ZrPd3Zn2 in P-3m1, trigonal by r2SCAN meta-GGA → Zr 4d orbital occupancy per atom 3.0, centroid of the occupied Zr 4d PDOS (E_F = 0) -2.95 eV, Pd 4d orbital occupancy per atom 9.4, centroid of the occupied Pd 4d PDOS (E_F = 0) -3.54 eV, Zn 3d orbital occupancy per atom 10, centroid of the occupied Zn 3d PDOS (E_F = 0) -7.38 eV
TlErP2Se6 in P21, monoclinic by HSE06 hybrid DFT (remark: 4f levels left out) → calculated direct band gap 2.33 eV, calculated band gap with SOC 2.03 eV, calculated direct band gap with SOC 2.31 eV [measured: band gap 2.13 eV (powder, diffuse reflectance)]
WRhP2 in P63/mmc, hexagonal by r2SCAN meta-GGA → DOS(E_F) 0.44 per eV per atom
LaYZn2Ge2 in P63/mmc, hexagonal by r2SCAN meta-GGA → optical absorption per unit volume of a small spherical particle in water between 400 and 700 nm 12 μm²/μm³, optical absorption per unit volume of a small spherical particle in water between 700 and 1350 nm 3.2 μm²/μm³
RbRaNbS4 in P21/m, monoclinic by r2SCAN+rVV10 → Rb 4p orbital occupancy per atom 6.0, band center ε_4p − E_VBM of occupied Rb states -9.69 eV, Nb 4d orbital occupancy per atom 3.9, S 3p orbital occupancy per atom 4.8, band center ε_3p − E_VBM of occupied S states -1.42 eV
Zr2IrGe in P21/m, monoclinic by r2SCAN meta-GGA → Zr 4d projected DOS at the Fermi level (states/eV per Zr atom) 1.06, Ir 5d projected DOS at the Fermi level (states/eV per Ir atom) 0.39, Ge 4s projected DOS at the Fermi level (states/eV per Ge atom) 0.018, Ge 4p projected DOS at the Fermi level (states/eV per Ge atom) 0.34
C20H12ClFO2S in P-1, triclinic by r2SCAN+rVV10 → electron band mass 4.80 m0
Sc4Ir2Au in R-3m by r2SCAN meta-GGA → mean Sc Bader volume 11.2 Å³, mean Ir Bader volume 32.8 Å³, mean Au Bader volume 24.1 Å³
Rb3TeS2 in P-62m, hexagonal by r2SCAN+rVV10 → EFG tensor eigenvalue V_zz for Te 84.5 ×10²¹ V/m², electric field gradient asymmetry η at the tellurium nucleus 0.00, EFG tensor eigenvalue V_zz for S 28.6 ×10²¹ V/m², electric field gradient asymmetry η at the sulfur nucleus 0.00, absolute value of the nuclear quadrupole coupling constant of sulfur 48.0 MHz, max. NQR freq. (S) 24.0 MHz
YbCo2Si2 in I4/mmm, tetragonal by r2SCAN meta-GGA → resistivity–mean free path product along the worst axis 18.2 ×10⁻¹⁶ Ω m², degree of spin polarization of the current 44 %
MoP2O7 in P21, monoclinic by r2SCAN+U → elastic constant C46 -23.0 GPa
Pa2OsSi2 in Immm by r2SCAN meta-GGA → N(E_F) with SOC 0.93 per eV per atom